First-principles data

orthorhombic Au3NbTe4 (space group Imm2) / DFT-HSE06 / computed band gap 0.00 eV
trigonal RbLiPbF6 (space group P312) / DFT-HSE06 / computed band gap 5.79 eV
rhombohedral tin monocarbide (space group R3m) / DFT-HSE06 / computed band gap 1.64 eV
trigonal TaCr3Al2C2 (space group P3m1) / HSEsol+SOC / computed band gap 0.00 eV
monoclinic Sn4Zn2S3Se3 (space group C2/m), at 6 GPa / DFT-HSE06 / computed band gap 0.00 eV
tetragonal Sr2Co3Sb4 (space group P-4m2) / PBEsol+SOC / computed band gap 0.00 eV
rhombohedral As2SSe2 (space group R-3m) / N12-SX / computed band gap 0.91 eV [experiment: As2SSe2 (amorphous): optical gap = 1.62 eV (298 K, photon energy where absorption coefficient is about 8 cm-1, optical transmission)]
trigonal PtSSe (space group P3m1) / r2SCAN+D3(BJ) / computed band gap 0.21 eV
trigonal Ba3SrNb2O9 (space group P-3m1), +2.25% shear strain between [0001] and [11-20] / DFT-HSE06 / computed band gap 4.44 eV
hexagonal scandium(III) phosphate (space group P6_222) / GW (G₀W₀@HSE06) / computed band gap 8.19 eV [experiment: ScPO4 (I41/amd): optical gap = 7.5 eV (powder, exciton peak in VUV luminescence excitation spectrum)]
rhombohedral GaSb4P2As3 (space group R3m) / DFT-PBEsol / computed band gap 0.00 eV
rhombohedral MgHgPt3Si (space group R3m), on the lattice of MgZnPt3Si / DFT-r2SCAN / computed band gap 0.00 eV